Simulation summary

Compound, Space group, observed, Method, Remark, Result
Nb2N3, Pnma, bulk modulus = 300 GPa (compression in a diamond anvil cell), HSE06, -, bulk modulus in HSE06 342 GPa; shear modulus in HSE06 165 GPa; Young's modulus in HSE06 426 GPa
Ca4AuSb3, C2/c, -, r2SCAN, -, net magnetic moment 0.00 μB per atom
NbBi2Sb, P4/nmm, -, r2SCAN+rVV10, the magnetic order is undecided, net magnetic moment 0.10 μB per atom
La2FeGe4, Amm2, -, r2SCAN, -, net magnetic moment 0.00 μB per atom